DFT results

crystal  space group  case  method  remark  result  observed
NbV5 intermetallic  Cmmm, #65  -  DFT-PBEsol  -  room-temperature resistivity 33.7 uOhm cm  -
ZrPd3  I4/mmm  -  BEEF-vdW  -  N(E) within ~0.2 eV of EF 0.381 states/eV per atom; ⟨vF⟩ 5.060 10⁵ m/s; direction-averaged Drude plasma frequency 4.354 eV; in-plane Drude plasma frequency 4.329 eV; ħω_p,c 4.405 eV; ρ × λ (directional average) 15.79 10⁻¹⁶ Ω m²  -
HfPtSSe3  P3m1  +1.5% biaxial strain in the (0001) plane  rVV10  -  ΔE vs. the undeformed cell 4.750 meV/atom; half-trace of the in-plane stress tensor (compression negative) 2.114 GPa  -
lanthanum aluminum selenide (LaAlSe2)  Pmn21, #31  -  DFT-PBEsol  -  hole effective mass (harmonic mean over directions) 0.350 m0; G_VRH 40.44 GPa; isotropic Young's modulus in the Voigt–Reuss–Hill (VRH) scheme 99.98 GPa; Voigt-Reuss-Hill Poisson ratio ν_VRH 0.236; speed of sound (longitudinal, polycrystalline) 4.513 km/s  -
ordered LiTa0.5Nb0.5O3  Amm2, #38  +1% biaxial strain in the (001) plane, other dimensions held  revPBE0+SOC  -  computed energy band gap 5.88 eV  -
manganese iron cobalt silicide (Mn2FeCo3Si6)  C2/m, #12  -  DFT-r2SCAN  -  formation enthalpy -0.31 eV/atom  -
Ga3AlPN3  Pm, #6  -0.8% uniaxial strain along [100]  DFT-r2SCAN  -  first-shell P bond distance (max.) 2.268 angstrom; ⟨ε⊥⟩ 0.163 %  -
W3NbC2Si2  P3m1, #156  -  PET-OMat-S (machine-learned potential)  -  G_VRH 102.8 GPa; isotropic Young's modulus in the Voigt–Reuss–Hill (VRH) scheme 267.7 GPa; elastic stiffness constant C11 316.9 GPa; elastic stiffness constant C12 145.2 GPa; elastic stiffness constant C13 191.2 GPa; elastic stiffness constant C33 347.0 GPa  -
InB4PSb3As  P1, #1  -  optB86b-vdW  doubtful: it includes the strain energy of another functional's geometry  energy relative to the composition-weighted average of InB4PSb4 and InB4PAs4 in their I-4 forms 15.67 meV/atom  -
VRuCoPt  Pmmm  -  DFT-r2SCAN  -  N(E) within ~0.4 eV of EF 0.735 states/eV per atom; largest normal-mode wavenumber at the simulation cell's Brillouin-zone center 278.9 1/cm  -
RhAgCu4 intermetallic  F-43m, #216  -  DFT-PBEsol  -  formation enthalpy 0.11 eV/atom  -
tin tantalum oxide (Sn2Ta2O7)  C2/m, #12  -  DFT-PBEsol  -  formation enthalpy -2.25 eV/atom  -
silver mercury iodide (Ag2HgI4)  I-42m, #121  -  SevenNet-l3i5 (machine-learned potential)  -  average volume per atom 40.8 Å3/atom  Ag2HgI4 (I-4): volume 36.01 Å³/atom (diffraction)
Ga2Al2P3Sb  P3m1  -  SevenNet-0 (machine-learned potential)  -  lowest optical-branch frequency at the BZ center (negative for an imaginary mode) 42.68 1/cm  -
ZrSi2CGe2  Imm2, #44  +3% biaxial strain in the (100) plane  DFT-r2SCAN  -  cell parameter a 3.146 angstrom; lattice parameter b 3.999 angstrom; c-axis lattice parameter 18.68 angstrom; crystal density 4.306 g cm⁻³; mean nearest-neighbour distance 2.218 angstrom; shortest Ge nearest-neighbour distance 2.440 angstrom  -
lithium zinc arsenide (Li4ZnAs2)  R-3m, #166  -  DFT-PBEsol  -  static dielectric constant κ 9.9  -